Computed values

Crystal & Space group & Case & Method & Cell volume per atom [Å^3/atom] & expt. \\
\hline
ordered Mg$_{0.5}$Cd$_{0.5}$Se & R3m & +1% biaxial strain in the (10-10) plane & DFT (PBEsol) & 27.4 & - \\
Ga$_2$AlInAsBi$_3$ & Cm & - & DFT (PBEsol) & 30.7 & - \\
Ca$_2$BiTaO$_6$ & P4/mmm & - & DFT (PBEsol) & 14.9 & - \\
rock salt ScAs & Fm-3m & - & DFT (PBE) & 20.7 & volume = 20.39 Å³/atom (diffraction) \\
CrWN$_2$ & Pmm2 & +2% uniaxial strain along [010] & DFT (PBEsol) & 9.2 & - \\
In6AsSb5 & P3m1 & - & PBEsol+D3(BJ) & 33.0 & - \\
cubic perovskite CaNbO3 & Pm-3m & - & DFT (LDA) & 12.6 & - \\
zinc blende CdSe & - & -1.5% uniaxial strain along [001] & DFT (PBE) & 29.7 & unstrained CdSe (P63mc): volume = 28.05 Å³/atom (diffraction) \\